## trigonal In$_2$AlP$_2$Sb (space group P$\bar{3}$m1), (11$\bar{2}$0) surface plane, t$_{film}$ = 3.8 Å
PBEsol results
E$_{vac}$ − E$_{VBM}$: 4.64 eV

## Sb$_4$SSe$_2$Te$_3$, 2D sheet
SCAN results
remark: doubtful
E$_{vac}$ − E$_{VBM}$: 4.94 eV

## tetragonal Ga$_2$AlP$_3$ (space group I$\bar{4}$m2), (100) surface plane, t$_{film}$ = 7.7 Å
PBE+D3(BJ) results
E$_{vac}$ − E$_{VBM}$: 5.53 eV

## Al2PAs (space group R3m), (11-20) surface, 5.9 Å film
RPBE results
E$_{vac}$ − E$_{VBM}$: 5.37 eV

## rhombohedral Li$_2$CuAlAs$_2$ (space group R3m), (11$\bar{2}$0) surface plane, t$_{film}$ = 4.1 Å
PBEsol results
E$_{vac}$ − E$_{VBM}$: 3.88 eV

## rock-salt ScN (space group Fm$\bar{3}$m), (001) surface plane, t$_{film}$ = 6.8 Å
r2SCAN+D3(BJ) results
E$_{vac}$ − E$_{VBM}$: 3.60 eV

## orthorhombic SnSiO$_4$ (space group P2$_1$2$_1$2), (010) surface plane, t$_{film}$ = 7.4 Å
PBE0@PBE results
E$_{vac}$ − E$_{VBM}$: 8.74 eV

## zinc-blende GaP (space group F-43m), (110) surface, 7.7 Å film
HSE06@PBE results
E$_{vac}$ − E$_{VBM}$: 5.81 eV
experiment: ionisation energy 6.01 eV ((110) face)

## Ga$_4$TeS$_3$, 2D sheet
PBE results
remark: doubtful
E$_{vac}$ − E$_{VBM}$: 5.60 eV

## GeTe, (100) thin film, about 12 Å thick, with lead in place of the outermost germanium
LDA results
E$_{vac}$ − E$_{VBM}$: 4.18 eV

## hexagonal Al$_2$SeS (space group P6$_3$mc), 2D sheet, thickness of 2 layers
LDA results
remark: doubtful
E$_{vac}$ − E$_{VBM}$: 5.76 eV

## rhombohedral InBP$_2$ (space group R3m), (11$\bar{2}$0) surface plane, t$_{film}$ = 3.6 Å
r2SCAN+rVV10 results
E$_{vac}$ − E$_{VBM}$: 5.56 eV

## InGaSSe, 2D sheet
PBE results
E$_{vac}$ − E$_{VBM}$: 5.78 eV

## SrZrO3 (space group Pnma), (001) surface, 8.6 Å film
PBEsol results
E$_{vac}$ − E$_{VBM}$: 5.83 eV

## monoclinic ZrSnS$_2$Se$_2$ (space group Pm), 2D sheet, thickness of 2 layers
HSE03 results
remark: doubtful
E$_{vac}$ − E$_{VBM}$: 6.20 eV

## zinc-blende HgS, (110) surface plane, t$_{film}$ = 8.3 Å
PBEsol results
E$_{vac}$ − E$_{VBM}$: 5.54 eV
experiment: HgS (phase not stated): ionisation energy 5.9 eV (photoelectric threshold)

## MgZnO2 (space group R-3m), (10-10) surface, 5.3 Å film
HSE06@PBE results
E$_{vac}$ − E$_{VBM}$: 6.25 eV

## cubic CsRbPtCl$_6$ (space group F$\bar{4}$3m), (110) surface plane, t$_{film}$ = 7.4 Å
PBE results
E$_{vac}$ − E$_{VBM}$: 6.76 eV

## monoclinic SnGeSeTe (space group Pm), 2D sheet, 1 layer thick
LDA results
remark: doubtful
E$_{vac}$ − E$_{VBM}$: 4.48 eV

## HfO2 (space group Pca21), (100) surface, 7.8 Å film
AM05 results
E$_{vac}$ − E$_{VBM}$: 6.97 eV

## monoclinic Sb$_4$S$_3$Se$_3$ (space group P2/m), 2D sheet, 1 layer thick
r2SCAN+D3(BJ) results
E$_{vac}$ − E$_{VBM}$: 5.64 eV

## monoclinic MgSn$_2$O$_3$ (space group P2$_1$/m), (010) surface plane, t$_{film}$ = 6.0 Å
PBE0@PBE results
E$_{vac}$ − E$_{VBM}$: 5.39 eV

## 2H-LiNbS$_2$, (10$\bar{1}$0) surface plane, t$_{film}$ = 14.4 Å
PBE results
E$_{vac}$ − E$_{VBM}$: 4.53 eV

## Cr$_2$SOBr$_2$, 2D sheet
HSE06 results
remark: doubtful
E$_{vac}$ − E$_{VBM}$: 7.14 eV

## In3P2Sb (space group Imm2), (010) surface, 13.1 Å film
HSE06 results
E$_{vac}$ − E$_{VBM}$: 4.97 eV

## KYC4 (space group C2/m), (010) surface, 3.9 Å film
PBE results
E$_{vac}$ − E$_{VBM}$: 5.90 eV

## orthorhombic ZnSb (space group Pbca), (001) surface plane, t$_{film}$ = 12.3 Å
LDA results
E$_{vac}$ − E$_{VBM}$: 4.65 eV

## monoclinic As$_2$Te$_3$ (space group C2/m), 2D sheet, 1 layer thick
LDA results
E$_{vac}$ − E$_{VBM}$: 4.97 eV

## α-quartz SiO$_2$, (0001) surface plane, t$_{film}$ = 7.3 Å
HSE06@PBE results
E$_{vac}$ − E$_{VBM}$: 9.87 eV
experiment: SiO2 (amorphous): ionisation energy 9.4 eV

## monoclinic Sn$_2$SSe (space group P2$_1$/m), 2D sheet, thickness of 2 layers
vdW-DF-cx results
E$_{vac}$ − E$_{VBM}$: 4.48 eV

## lonsdaleite (C) (space group P63/mmc), (0001) surface, 8.3 Å film, hydrogen-capped
PBEsol results
E$_{vac}$ − E$_{VBM}$: 3.34 eV

## orthorhombic BiTaTe$_4$ (space group Pmn2$_1$), (100) surface plane, t$_{film}$ = 7.7 Å
HSE06 results
E$_{vac}$ − E$_{VBM}$: 5.16 eV